HSE06@PBE gives a 2D sheet of ordered Cd0.75Zn0.25Br2 an electron affinity of 3.1 eV.
DFT (LDA) gives CaPbH4 (P-6m2) a volume of 11 Å³ per atom.
DFT-PBEsol gives güggenite (MgCu2O3) ((001) biaxial strain, ε = +1.5%) a volume of 10 Å³ per atom. When unstrained MgCu2O3 (Pmmn) is measured, the volume is 9.94 Å³/atom (diffraction).
PBE0@PBE gives a 2D sheet of ordered Hf0.5Zr0.5S2 (ε_yy = +3%, other strain components zero, y in-plane and ⊥ shortest lattice vector) a computed smallest direct gap of 2.982 eV.
PET-OMat-S (machine-learned potential) gives ScRh3Co3P4 (Pm, No. 6) (-3.6% uniaxial strain parallel to [010]) an energy relative to the unstrained cell of 9.521 meV/atom and a uniaxial stress, positive in tension of -6.596 GPa.
MACE-MPA-0 (machine-learned potential) predicts that LiFe6Ge3Si (R3m) has a formation energy of -0.2 eV per atom.
AM05 gives CsPbBr2Cl (P4/mmm, No. 123) ((110) biaxial strain, ε = -1%) (remark: without LO-TO splitting) a highest zone-center phonon of 167 cm⁻¹.
hybrid DFT (HSE06) gives Pb2ScTaO6 (P4/mmm, No. 123) (at 8 GPa) a computed band gap of 3.0 eV.
GW (G0W0@PBE) predicts that SnO2 (P42/nmc, No. 137) has a computed smallest direct gap of 1.489 eV. When SnO2 (rutile, P42/mnm) is measured, the band gap is 3.5 eV.
DFT-PBEsol predicts that YScAl2N4 (Pmm2, No. 25) (uniaxial strain ∥ [100]: -4.5%, transverse dimensions constant) has a mean distance to the nearest neighbour of 2.046 Å, a shortest distance from N to its first shell of neighbours of 1.962 Å and a longest distance from N to its first shell of neighbours of 2.300 Å.
SevenNet-0 (machine-learned potential) predicts that MgSnSeTe (Ima2, No. 46) has a lowest optical phonon at the zone centre (negative if imaginary) of -50.21 cm⁻¹.
DFT (r2SCAN) gives ordered Hf0.25Zr0.25Ti0.5O2 (Pmmm, No. 47) ((001) biaxial strain, ε = -2%) a volume of 11 Å³ per atom.